First-principles data

Task: estimate the r2SCAN+D3(BJ)-ATM result for NaHfZrN3 (C2/m).
Answer: mean electronic relative permittivity 7.041 and long-wavelength refractive index (mean over directions) 2.653

Task: estimate the LDA result for La2AsTe (P4/mmm) (in the La2AsSe lattice).
Answer: density of states within about 0.2 eV of the Fermi level 0.361 states/eV per atom and mean Fermi velocity 7.167 10⁵ m/s

Task: estimate the HSE06 result for LiRh2Al (Fm-3m) (on the lattice of MnRh2Al).
Answer: lowest optical phonon at the zone centre (negative if imaginary) 162.4 cm⁻¹

Task: estimate the vdW-DF3-opt2 result for Mg2LaZn4 (I4/mmm).
Answer: density of states within about 0.2 eV of the Fermi level 0.446 states/eV per atom

Task: estimate the optB88-vdW result for PdAg5 (P2/m).
Answer: density of states within about 0.4 eV of the Fermi level 0.264 states/eV per atom

Q: What does PBEsol give for CaRu2Zn2B (P4/mmm)?
A: The volume is 15.5 Å³ per atom.

Q: What does r2SCAN give for K2LiYI6 (R3)?
A: The density is 3.767 g/cm³, the mean distance to the nearest neighbour is 3.107 Å, the lattice constant a is 8.317 Å, the lattice constant c is 20.66 Å and the mean distance from the Li site to its 6 nearest neighbours is 3.051 Å.

Q: What does MACE-MPA-0 (machine-learned potential) give for NbAgRu (P63/mmc) (on the lattice of NbCuAg) (remark: without LO-TO splitting)?
A: The highest zone-center phonon frequency is 230 cm⁻¹.

Task: estimate the HSE06 result for beta-tin (uniaxially strained by -0.5% along [001]).
Answer: volume 27.3 Å³ per atom
In the lab, unstrained Sn (I41/amd) shows a volume of 27.05 Å³/atom (diffraction).

Q: What does TM give for PtSi2 (Pnnm)?
A: The density of states within about 0.2 eV of the Fermi level is 0.305 states/eV per atom.

Q: What does r2SCAN give for Ru2CoAl3 (Cmmm) (remark: without LO-TO splitting)?
A: The highest zone-center phonon frequency is 390 cm⁻¹.

Q: What does PBEsol give for BaTiAs2 (P6_3/mmc) (in the BaHfAs2 lattice) (remark: without LO-TO splitting)?
A: The highest zone-center phonon frequency is 229 cm⁻¹.

Q: What does HSE06 give for AlB2AsPSb (Cm)?
A: The formation energy is -0.01 eV per atom.

Q: What does r2SCAN give for MgCdZn2O4 (Amm2)?
A: The lowest optical phonon at the zone centre (negative if imaginary) is 49.13 cm⁻¹.

Q: What does HSE06 give for Ba2TlVO6 (Fm-3m)?
A: The volume is 13.8 Å³ per atom.

Task: estimate the SG4 result for CaPdAl6 (P4/mmm).
Answer: lowest optical phonon at the zone centre (negative if imaginary) 106.4 cm⁻¹

Q: What does PBEsol give for AgNi2Ga (P4/mmm) (on the lattice of PdNi2Ga)?
A: The lowest optical phonon at the zone centre (negative if imaginary) is 103.3 cm⁻¹.

Q: What does SCAN give for Ti4RhPd (P4/mmm)?
A: The density of states within about 0.2 eV of the Fermi level is 0.623 states/eV per atom.

Q: What does PET-MAD-S 1.6 (machine-learned potential) give for Sc3As2S (Immm)?
A: The bulk modulus is 85 GPa.

Task: estimate the r2SCAN+D3(BJ) result for Pd3TeSe5 (P3m1) (in the Pt3TeSe5 lattice).
Answer: mean distance to the nearest neighbour 2.552 Å and mean distance from the Pd site to its 6 nearest neighbours 2.557 Å

Task: estimate the LDA result for RbGaBr6 (P1) (remark: doubtful: it includes the strain energy of another functional's geometry).
Answer: formation energy -1.17 eV per atom

Q: What does PET-OMAD-S (machine-learned potential) give for Sc4PSe3 (Pm-3m) (under biaxial strain of -2% in the (111) plane) (remark: without LO-TO splitting)?
A: The highest zone-center phonon frequency is 306 cm⁻¹.

Task: estimate the HSEsol result for Hg2Ge2P3Bi (C2).
Answer: theoretical smallest direct gap 0.195 eV

Q: What does r2SCAN give for TiCu2Al (Fm-3m)?
A: The lowest optical phonon at the zone centre (negative if imaginary) is 143.8 cm⁻¹.

Task: estimate the r2SCAN result for HgMg2S2Se (R3m).
Answer: hole mass (harmonic mean over directions) 0.358 m_e

Q: What does PBEsol give for Ag3SO4F (P-43m)?
A: The formation energy is -0.88 eV per atom.

Q: What does r2SCAN give for YV2Ga2 (I4/mmm) (at 10 GPa) (remark: without LO-TO splitting)?
A: The highest zone-center phonon frequency is 304 cm⁻¹.

Q: What does WC give for Cu4O3 (I41/amd)?
A: The theoretical band gap is 0.00 eV.
Measurements on Cu4O3 (I41/amd) find an optical gap of 1.37 eV (the onset of strong absorption, above a weaker tail, at room temperature, by optical absorption, on a film).

Task: estimate the PBEsol result for MoAl (P6_3/mmc).
Answer: bulk modulus 188 GPa

Task: estimate the PBEsol result for RbCu2VS4 (Ama2) (+6.75% [100]/[010] shear strain).
Answer: lowest optical phonon at the zone centre (negative if imaginary) 48.54 cm⁻¹

Q: What does r2SCAN give for HfTaSi (Ima2) (in the HfZrSi lattice)?
A: The theoretical band gap is 0.00 eV.

Q: What does HSE06 give for BeCdO2 (I-42d) (under 3 GPa pressure)?
A: The theoretical band gap is 2.98 eV.